Computed values

Q: What does r2SCAN+rVV10 give for GdLi3F6 (P21/m) (remark: the magnetic order is undecided)?
A: The net magnetic moment is 0.70 μB/atom.

Q: What does r2SCAN+rVV10 give for AgBiSe2 (silver bismuth selenide) (P63mc)?
A: The shear modulus is 15 GPa and the Young's modulus is 41 GPa.

Q: What does r2SCAN+U give for U2O4Br3Cl (C2/m)?
A: The net magnetic moment is 0.00 μB/atom.

Task: estimate the r²SCAN result for CuBiSrS3 (P4/nmm).
Answer: formation energy -0.99 eV/atom

Task: estimate the GGA-PBE result for CsK4CuO3 (P4/mmm).
Answer: computed least direct gap 1.33 eV

Q: What does r²SCAN give for Ni4UC2 (P21/c)?
A: The formation energy is 0.03 eV/atom.

Task: estimate the r2SCANh result for Zn2Li3SbO6 (C2/m).
Answer: computed least direct gap 4.57 eV, density 5.37 g/cm³ and energy above competing phases 12 meV/atom

Q: What does GGA-PBE give for tetragonal Heusler FeRh2Sb?
A: The density is 10.52 g/cm³, the energy above competing phases is 70 meV/atom, the cohesive energy is 4.96 eV/atom and the states at Fermi level is 0.58 per eV per atom.

Q: What does r2SCAN+rVV10 give for infinite-layer SrCuO2 (P4/mmm)?
A: The net magnetic moment is 0.00 μB/atom.

Task: estimate the r²SCAN result for PdCdCs2F6 (I4/mmm).
Answer: density 5.33 g/cm³, energy above competing phases 34 meV/atom and cohesive energy 3.57 eV/atom

Q: What does r2SCAN+rVV10 give for alpha-vanadyl sulfate?
A: The density is 3.52 g/cm³ and the cohesive energy is 5.14 eV/atom.
As measured, it has a density of 3.36 g/cm³ (α, powder, X-ray density).

Task: estimate the r²SCAN result for EuAuBi (P63mc).
Answer: volume 27.9 Å³/atom

Q: What does r2SCAN+U give for KTi2F7 (I4/mmm)?
A: The formation energy is -3.55 eV/atom.

Task: estimate the r2SCAN+rVV10 result for CsZnCrSe3 (Cmcm) (remark: the magnetic order is undecided).
Answer: net magnetic moment 0.50 μB/atom

Task: estimate the r²SCAN result for CoFeB (Ima2).
Answer: largest atomic moment 2.51 μB, magnetisation 1.63 T, size of the spin polarisation at Fermi level 60 % and lead of parallel spins over the best other order 141 meV per magnetic atom

Task: estimate the r2SCAN+rVV10 result for Cu4TlBr5 (P3m1).
Answer: computed least direct gap 1.12 eV

Q: What does r²SCAN give for LiAuF4 (lithium tetrafluoroaurate) (P21/c)?
A: The volume is 12.2 Å³/atom.
In experiments on LiAuF4 (C2/c), the volume is 12.22 Å³/atom (diffraction).

Q: What does GGA-PBE give for Fe2B2O5 (iron pyroborate) (P-1)?
A: The volume is 9.9 Å³/atom.

Task: estimate the r²SCAN result for PdBaTe (P63/mmc).
Answer: density 6.99 g/cm³ and cohesive energy 4.16 eV/atom

Task: estimate the r2SCAN+rVV10 result for VSrOF5 (P1).
Answer: volume 12.2 Å³/atom

Q: What does r²SCAN give for Bi2Ni3S2 (Pmmn)?
A: The volume is 18.2 Å³/atom.
Experiment gives Bi2Ni3S2 (C2/m) a volume of 18.28 Å³/atom (diffraction).

Task: estimate the derived from diffusion Monte Carlo on cohesion (with LDA's fixed nodes, against r2SCAN) result for Be2SeS (P-4m2).
Answer: lowering of the cohesive energy by diffusion Monte Carlo 0.17 eV per atom

Q: What does GGA-PBE give for LiGaSeS (P21/c)?
A: The net magnetic moment is 0.00 μB/atom.

Task: estimate the r2SCAN+rVV10 result for CuSrIO6 (P312).
Answer: volume 13.4 Å³/atom